DFT results

compound	space group	case	method	volume per atom [Å^3/atom]	measured
SnRu$_6$Sc$_5$	P$\bar{3}$m1	-	r²SCAN	16.3	-
Sc$_3$BC$_3$	P4/mmm	-	r²SCAN	12.3	-
Er$_2$Ba$_3$O$_5$Br$_2$	I4/mmm	-	r²SCAN	20.8	-
Ta$_3$AsTe$_3$	P6$_3$/m	-	GGA-PBEsol	23.1	-
GaZn$_2$	I4/mmm	-	r²SCAN+rVV10	15.7	-
Ca$_2$Ge$_7$O$_{16}$	P$\bar{4}$b2	-	r²SCAN	12.0	volume 11.92 Å³/atom (295 K, diffraction)
SiS	Pnma	ISPIN = 1	r²SCAN+rVV10	19.2	-
La3Ni2Si3	Cmcm	-	r²SCAN	21.9	-
ErSbO$_4$	P$\bar{1}$	-	r²SCAN	12.3	-
Ba3LaS4	P2/c	-	r²SCAN+rVV10	30.3	-
Ga$_2$Ni$_4$Ti$_3$	P$\bar{3}$m1	-	r²SCAN	12.8	-
ScTe	P6$_3$/mmc	-	r²SCAN+rVV10	25.1	volume 24.71 Å³/atom (293 K, diffraction)